Compound  Symmetry  System  Theory  Result  expt.
Sc2In3YN6  P3m1  -  r2SCAN  a-axis lattice constant 3.310 Å; length of lattice vector c 15.92 Å; mass density 6.676 g cm⁻³; average nearest-neighbor distance 2.316 Å  -
Sc5MnBi3  P6_3/mcm  -  PBE  a-axis lattice constant 8.872 Å; length of lattice vector c 6.038 Å  -
WNb2S4Se2  P3m1  under biaxial strain of +1.5% in the (0001) plane  r2SCAN+D3(BJ)  a-axis lattice constant 3.371 Å; length of lattice vector c 19.05 Å; mass density 5.809 g cm⁻³; average nearest-neighbor distance 2.501 Å; shortest W–neighbor distance in the first coordination shell 2.544 Å; d_max from W to its first coordination shell 2.544 Å  -
MoP2  Cmc21  at 6 GPa  r2SCAN  a-axis lattice constant 3.126 Å; length of lattice vector b 11.11 Å; length of lattice vector c 4.945 Å; mass density 6.110 g cm⁻³; average nearest-neighbor distance 2.249 Å; shortest Mo–neighbor distance in the first coordination shell 2.462 Å  MoP2 (Cmc21): a = 3.13, b = 11.12 Å (single crystal, single-crystal X-ray diffraction, on the paper's own axes)